DFT results

Compound, Symmetry, System, measured, Theory, Remark, Result
SrYCoO₄, "Cmcm, No. 63", "Amm2 site ordering, fraction of unlike pairs = 78%", -, GGA-PBEsol, -, volume 11.7 Å³ per atom
BaSrZr₂O₆, "P4/mmm, No. 123", -, -, LDA, -, calculated band gap 3.12 eV
Ga₇P₃Sb₄, "R3m, No. 160", -1% strain applied along the [0001] axis, -, BLYP+D3(BJ), -, volume 25.3 Å³ per atom
TiSiC₂, "Pmm2, No. 25", -, -, GGA-PBEsol, -, density of states within about 0.2 eV of the Fermi level 0.392 states/eV per atom; mean Fermi velocity 4.738 10⁵ m/s
CsCl-type CoFe, -, -, volume = 11.66 Å³/atom (diffraction), EAM (force field), -, volume 11.4 Å³ per atom
Al₂SiO₅, "C2/c, No. 15", -, "Al2SiO5 (Pnma): band gap = 9.1 eV (single crystal, XPS valence edge plus core-level electron energy loss onset)", HSE06@PBE, -, calculated band gap 7.94 eV
W₂MoSi₆, "C2/m, No. 12", -, -, GGA-PBE, -, lattice constant a 8.506 Å; lattice constant b 3.225 Å; lattice constant c 9.678 Å; density 8.547 g/cm³; mean distance to the nearest neighbour 2.610 Å; β of the conventional cell 112.3 °
CdZnSe2, P3m1, -, -, PET-OMAD-S (machine-learned potential), -, volume 25.2 Å³ per atom
Hg10SSe8Te, Cm, -, -, Stillinger-Weber (force field), -, shear modulus (Hill average) 18.51 GPa; Young's modulus (Hill average) 49.62 GPa; Poisson's ratio (Hill average) 0.340; longitudinal speed of sound in a polycrystal 3.053 km/s; transverse speed of sound in a polycrystal 1.503 km/s; elastic Debye temperature 164.8 K
Hf4ZrN5, I4/m, -1.6% biaxial strain in the (001) plane, -, GGA-PBEsol, -, volume 11.1 Å³ per atom
IrTe₂, "Pnnm, No. 58", -, -, PET-OMat-S (machine-learned potential), without LO-TO splitting, top optical phonon 191 cm⁻¹
As, "Pm3̄m, No. 221", -, -, GGA-PBEsol, doubtful, density of states within about 0.2 eV of the Fermi level 0.401 states/eV per atom